First-principles data

Calculations on ordered In0.25Al0.75P0.5As0.5 (P-4m2, No. 115) (+1% strain applied along the [110] axis) with r2SCAN yield an average volume per atom of 22.9 A^3/atom. Calculations on Al2GaP2Sb (I-4m2, No. 119) (under 2 GPa pressure) with PET-OMat-S (machine-learned potential) yield an average volume per atom of 23.1 A^3/atom. With vdW-DF3-opt2, we obtain for ZnV3 (Pm-3n, No. 223) an average volume per atom of 13.1 A^3/atom. With SG4, we obtain for Sn2InNi3 (P6/mmm, No. 191) an average volume per atom of 16.8 A^3/atom. Calculations on CuPd2Ti (I4/mmm, No. 139) with optB88-vdW yield an average volume per atom of 14.4 A^3/atom. With HISS, we obtain for KLiCu2Br4 (I222) (-1% uniaxial strain along [010]) an average volume per atom of 28.5 A^3/atom. Calculations on TlSe-type In0.5Ga0.5Te (under biaxial strain of -2% in the (110) plane) with PBEsol yield an average volume per atom of 27.8 A^3/atom. Calculations on SnMoY (P4/nmm, No. 129) with r2SCAN yield an average volume per atom of 22.5 A^3/atom. With r2SCAN, we obtain for ordered KI1.5Cl0.5 (P-1, No. 2) an average volume per atom of 45.5 A^3/atom. With BLYP, we obtain for Na3TaO4 (C2/m) an average volume per atom of 12.6 A^3/atom. When Li2S (Fm-3m) is measured, the volume is 15.62 Å³/atom (diffraction). Calculations on Li2S (Pnma, No. 62) with BEEF-vdW yield an average volume per atom of 14.4 A^3/atom. With PBE0-1/3, we obtain for KBr2 (C2/m) an average volume per atom of 42.5 A^3/atom. With SOGGA11, we obtain for ordered CeMnSi0.5Ge0.5 (P4mm, No. 99) an average volume per atom of 19.3 A^3/atom. Calculations on Al2LaSi2 (P-3m1, No. 164) with r2SCAN yield an average volume per atom of 21.7 A^3/atom. Calculations on Ru2ZrSc (P4/mmm, No. 123) with PBEsol yield an average volume per atom of 16.4 A^3/atom. Calculations on ordered Ga0.75Al0.25P0.75As0.25 (R3m, No. 160) with HISS+SOC yield an average volume per atom of 20.6 A^3/atom.